compound	space group	system	theory	remark	result	expt.
VW₄Mo₄ intermetallic	Fmmm	-	r2SCAN	-	density 13.94 g/cm³; energy above competing phases 7 meV/atom; cohesive energy 6.61 eV/atom; states at Fermi level 0.39 per eV per atom	-
AlGeO3	P-31m	-	HSE06	-	bulk modulus in HSE06 148 GPa; shear modulus in HSE06 78 GPa; Young's modulus in HSE06 200 GPa	-
Ti₂CrRh intermetallic	P4/mmm	-	r2SCAN	-	energy of formation -0.5 eV per atom	-
Mg4Te3Se	P-4m2	-	r²SCAN+rVV10	-	density 3.70 g/cm³; energy above competing phases 19 meV/atom; cohesive energy 3.31 eV/atom	-
Sr16FeV7O32	P4/mmm	-	r²SCAN+U	-	net moment 0.0 μB per atom	-
La3Te2S	P-3m1	-	LDA	-	volume 29 Å³ per atom	-
Cu₂Au₆Ga intermetallic	P4₂/mnm	(101) surface	r2SCAN	-	surface energy 0.9 J/m²	-
Dy4Cd	I4/mmm	-	PBEsol	-	density 9.15 g/cm³; energy above competing phases 18 meV/atom; states at Fermi level 1.44 per eV per atom	-
Sr₂NiCu intermetallic	P6₃/mmc	(0001) surface, spin-restricted	r²SCAN+rVV10	-	surface energy 0.4 J/m²	-
Ba2Ir3O8	R-3m	-	r2SCAN	-	volume 15 Å³ per atom	-
Hf₂GaSbP₂	P-4m2	-	r²SCAN+rVV10	-	energy of formation -0.7 eV per atom	-
Ag2GeSe2S	Cmc21	-	r²SCAN+rVV10	-	calculated least direct gap 0.76 eV	-
BaGe₂P₂	P4₂mc	-	r²SCAN+rVV10	-	bulk modulus 57 GPa	-
CrGeTe₃	R-3	-	r²SCAN+rVV10	-	net moment 0.6 μB per atom	net moment = 0.6 μB/atom (roughly, at 2 K, by SQUID magnetometry, on a single crystal)
diaspore (AlO(OH))	Pnma	(010) surface	HSE06, as a correction to r²SCAN+rVV10	about 0.6 eV less on a face of like energy	ionisation energy by HSE06 7.66 eV; electron affinity by HSE06 -0.08 eV	-
delafossite CuTaN2	R-3m	-	r²SCAN+rVV10	-	electrons' distance to the next band at their edge 2.84 eV; holes' least distance to the next band, among the states near their edge 0.00 eV; hole mass in the lightest direction 0.34 mₑ; hole mass in the heaviest direction 0.59 mₑ; distance from the holes' edge to the other spin's 0.00 eV; holes' distance to the next band at their edge 0.00 eV	-
Nd₂Ti₂O₅Se₂(001)	I4/mmm	-	r²SCAN+rVV10	-	surface energy 0.3 J/m²	-
Hf4AlN2	Cmcm	-	r2SCAN	-	net moment 0.0 μB per atom	-
Pt₄B₃ (platinum boride)	C2/c	-	r2SCAN	-	density 15.31 g/cm³; energy above competing phases 63 meV/atom; cohesive energy 6.08 eV/atom; states at Fermi level 0.25 per eV per atom	-
Zr2Co3Ni4	Fmmm	-	r2SCAN	-	energy of formation -0.3 eV per atom	-
Zr₂₄Al₆C₁₈F	P-62m	spin-restricted	r2SCAN	-	energy of formation -1.0 eV per atom	-
Ti₃Nb₃Sn₂ intermetallic	R32	(10-11) surface	the study of adsorption in BEEF-vdW (on RPBE's structures)	-	spread of the adsorption energy of H over BEEF-vdW's ensemble 0.07 eV; spread of the adsorption energy of OH over BEEF-vdW's ensemble 0.24 eV; spread of the adsorption energy of H less that of OH over BEEF-vdW's ensemble 0.19 eV	-
CuNbO₃F	P-1	-	r2SCAN	-	energy of formation -2.3 eV per atom	-
Ca2Pd2Sb	C2/c	(021) surface	r2SCAN	-	surface energy 0.9 J/m²	-
BiMg₂O₄ (bismuth magnesium oxide)	Pmna	-	r2SCAN	-	net moment 0.0 μB per atom	-
Rh₂HfIn intermetallic	I4/mmm	-	r2SCAN	-	density 12.46 g/cm³; energy above competing phases -63 meV/atom; cohesive energy 5.78 eV/atom; states at Fermi level 0.28 per eV per atom	-
Cu₅Ge₂ (copper germanide)	Cmcm	(151) surface	r2SCAN	-	surface energy 1.1 J/m²	-
Ni₅GeP	P4/mmm	-	r2SCAN	-	density 8.36 g/cm³; energy above competing phases -14 meV/atom; cohesive energy 4.76 eV/atom; states at Fermi level 0.59 per eV per atom	-
gamma-LiFeO₂(110)	I4₁/amd	on: cation	r²SCAN+U	-	adsorption energy of CO on a metal or metalloid ion -0.44 eV	-
RbGdCdSe₃ (rubidium gadolinium cadmium selenide)	Cmcm	-	r²SCAN+rVV10	-	density 5.48 g/cm³; energy above competing phases 16 meV/atom; cohesive energy 3.98 eV/atom	-
YMnW₂O₈ (yttrium manganese tungsten oxide)	P2	V_O (q = 0), O-rich	r²SCAN+U	-	defect formation energy 5.1 eV	-
glaserite-type Rb₃NaRu₂O₈	-	V_O (q = 0), O-rich	r2SCAN	-	defect formation energy 2.1 eV	-